{"compound": "KRbPb2O3", "space_group": "R-3m", "method": "HSE06@PBE", "calculated band gap [eV]": 2.20}
{"compound": "rhombohedral LaGaO3", "space_group": "R-3c", "expt.": "LaGaO3 (Pnma): band gap 4.4 eV", "method": "hybrid DFT (HSE06)", "calculated band gap [eV]": 5.55}
{"compound": "Pb2AlNbO6", "space_group": "P4/mmm", "method": "HSE06@PBE", "calculated band gap [eV]": 2.48}
{"compound": "Al2SeS", "space_group": "P-6m2, no. 187", "system": "biaxial ε_∥ = -1.2%, (0001) plane", "method": "PBE+D3+SOC", "calculated band gap [eV]": 1.32}
{"compound": "W3MoSe8", "space_group": "Pmm2, no. 25", "system": "biaxial ε_∥ = +0.75%, (010) plane", "method": "HSEsol", "calculated band gap [eV]": 1.26}
{"compound": "Zr2SSe3", "system": "2D slab, using the Sn2SSe3 cell parameters", "method": "hybrid DFT (HSE06)", "calculated band gap [eV]": 1.26}
{"compound": "CdZnSeS", "space_group": "Pmm2, no. 25", "system": "-3% (001) biaxial strain, out-of-plane dimension fixed", "expt.": "Cd0.5Zn0.5S0.5Se0.5 (wurtzite, P63mc): band gap 2.45 eV (film, 300 K, optical transmission)", "method": "GW (G₀W₀@PBE)", "calculated band gap [eV]": 1.80}
{"compound": "Sc2GaAlO6", "space_group": "P-6m2", "method": "RPBE", "calculated band gap [eV]": 3.34}
{"compound": "Ta2O5", "space_group": "Pmmn, no. 59", "system": "biaxial ε_∥ = -1%, (100) plane", "expt.": "unstrained Ta2O5 (Amm2): band gap 4.0 eV (powder, diffuse reflectance)", "method": "DFT-PBE", "calculated band gap [eV]": 2.15}
{"compound": "TaV2MoO6", "space_group": "R3, no. 146", "system": "-1% uniaxial deformation along [0001]", "method": "DFT-PBEsol", "calculated band gap [eV]": 0.00}
{"compound": "ZrTiN2O", "space_group": "Cm, no. 8", "system": "at p = 20 GPa", "method": "DFT-PBE", "calculated band gap [eV]": 1.29}
{"compound": "La2MnAlO6", "space_group": "P4/mmm, no. 123", "system": "at p = 10 GPa", "method": "DFT-PBEsol", "calculated band gap [eV]": 0.00}
{"compound": "WAl2", "space_group": "Fm-3m, no. 225", "method": "DFT-PBE", "calculated band gap [eV]": 0.00}
{"compound": "ScIn2GaN4", "space_group": "Cm, no. 8", "system": "biaxial ε_∥ = -1.5%, (001) plane", "method": "GW (G₀W₀@PBE)", "calculated band gap [eV]": 1.67}
{"compound": "SiO2", "space_group": "C2/c", "system": "-4.5% uniaxial strain along [010]", "expt.": "unstrained SiO2 (phase not stated): band gap 9.0 eV (indirect)", "method": "PBE+D3(BJ)", "calculated band gap [eV]": 5.83}
{"compound": "PbTi2SnO6", "space_group": "P4mm, no. 99", "system": "biaxial ε_∥ = -1.5%, (110) plane", "method": "HSEsol", "calculated band gap [eV]": 1.87}
{"compound": "cubic HfO2", "expt.": "HfO2 (phase not stated): band gap 5.65 eV (300 K)", "method": "HSE06@PBE", "calculated band gap [eV]": 5.57}
{"compound": "Al2PAs", "space_group": "Cm, no. 8", "method": "DFT-PBE", "calculated band gap [eV]": 1.51}
{"compound": "AlBN2", "space_group": "P3m1, no. 156", "system": "at p = 8 GPa", "method": "PBE0@PBE", "calculated band gap [eV]": 6.14}
{"compound": "příbramite (CuSbSe2)", "space_group": "Pnma, no. 62", "system": "biaxial ε_∥ = -1.2%, (010) plane", "expt.": "CuSbSe2 (orthorhombic, Pnma): optical gap 1.05 eV (single crystal, solvothermally grown)", "method": "PBEsol0", "calculated band gap [eV]": 1.91}
{"compound": "HfZrNb2O8", "space_group": "Pmm2, no. 25", "system": "biaxial ε_∥ = -1%, (001) plane", "method": "DFT (r2SCAN)", "calculated band gap [eV]": 0.00}
{"compound": "InScMn2O6", "space_group": "P-3m1, no. 164", "system": "biaxial ε_∥ = -3.6%, (0001) plane", "method": "LAK", "calculated band gap [eV]": 0.00}
{"compound": "LaYH6O6", "space_group": "P-6, no. 174", "system": "using the YInH6O6 cell parameters", "method": "hybrid DFT (HSE06)", "calculated band gap [eV]": 5.77}
{"compound": "CdGeSb2Se5", "space_group": "P3m1, no. 156", "system": "biaxial ε_∥ = +1%, (0001) plane", "method": "rev-vdW-DF2", "calculated band gap [eV]": 0.19}